Computed values

Calculations on NbSn<sub>2</sub> in No. 70 (-2.4% [001] uniaxial strain) with DFT-PBEsol yield an average DOS within approximately ±0.4 eV of the Fermi level of 0.515 states/eV per atom, a strain energy per atom of 6.591 meV per atom and a σ (uniaxial, tension positive) of -3.927 GPa. With MACE-MPA-0 (machine-learned potential), we obtain for Y<sub>4</sub>Sb<sub>2</sub>O in No. 139 a polycrystalline shear modulus in the Voigt-Reuss-Hill approximation of 31.08 GPa, a Young's modulus E in the Hill approximation of 82.19 GPa, a stiffness matrix element C11 of 142.6 GPa, a stiffness matrix element C12 of 59.43 GPa, a stiffness matrix element C13 of 48.72 GPa and a stiffness matrix element C33 of 104.7 GPa. With DFT-PBEsol, we obtain for La<sub>2</sub>IrIn<sub>8</sub> in No. 123 an average volume per atom of 24 Å³ per atom. In experiments on it, the volume is 24.79 Å³/atom (293 K, diffraction). With DFT-PBEsol, we obtain for Si<sub>2</sub>CGe in No. 156 (+2.25% [1-100] uniaxial strain) a strain averaged over the two transverse directions of -0.559 %. Calculations on delta-molybdenum mononitride in No. 186 (+0.75% equibiaxial strain in (0001)) with DFT-PBEsol yield an average DOS within approximately ±0.4 eV of the Fermi level of 0.394 states/eV per atom, a strain energy per atom of 1.859 meV per atom and an avg. in-plane stress (+ = tension) of 4.747 GPa. With optB88-vdW, we obtain for WReS<sub>2</sub>Te<sub>2</sub> in No. 187 an average volume per atom of 23 Å³ per atom. Calculations on 3R-MoS2 in R3m (at 1 GPa) with MACE-MPA-0+D3(BJ) (machine-learned potential) (remark: without LO-TO splitting) yield a highest phonon wavenumber at q = 0 (without LO–TO splitting) of 492 cm-1. In experiments on MoS2 (P63/mmc) at ambient pressure, the highest zone-centre phonon is 470 cm⁻¹ (300 K, infrared reflectivity). Calculations on Ba3ZrPb2O9 in P-3m1 (on the lattice of Ba3ZrTi2O9) with DFT-PBEsol yield an avg. NN distance r<sub>NN</sub> of 2.172 Å and a ⟨d<sub>NN</sub>⟩ (Pb site, 6-fold coordination) of 2.038 Å. Calculations on iron platinum (FePt) in No. 221 with DFT-PBEsol (remark: not the ground state) yield an average volume per atom of 14 Å³ per atom. When FePt (P4/mmm) is measured, the volume is 13.80 Å³/atom (diffraction). Calculations on Ta<sub>2</sub>ZrC<sub>3</sub> in No. 71 with DFT (LDA) yield an average DOS within approximately ±0.2 eV of the Fermi level of 0.296 states/eV per atom. Calculations on CuZnGaSb<sub>2</sub> in No. 47 with DFT-PBE yield an E<sub>f</sub> of 0.2 eV/atom. Calculations on Au<sub>3</sub>Cl<sub>2</sub>Br in No. 139 with DFT-PBEsol yield an average volume per atom of 21 Å³ per atom. Calculations on K2PbSnI6 in P4/mmm with r2SCAN+rVV10 yield an average volume per atom of 48 Å³ per atom. Calculations on Na<sub>2</sub>Be<sub>2</sub>O<sub>3</sub> in No. 14 (+2.25% [001]/[010] shear strain) with DFT-PBEsol yield a strain energy per atom of 1.207 meV per atom and a shearing stress of 1.912 GPa. Calculations on ordered Hf<sub>0.25</sub>Zr<sub>0.75</sub>O<sub>2</sub> in No. 1 (-1.5% [001] uniaxial strain) with MACE-MPA-0+D3(BJ) (machine-learned potential) yield a strain energy per atom of 1.360 meV per atom and a σ (uniaxial, tension positive) of -2.397 GPa. With rev-vdW-DF2, we obtain for Ga<sub>2</sub>OTeI<sub>2</sub> in No. 25 an average volume per atom of 25 Å³ per atom.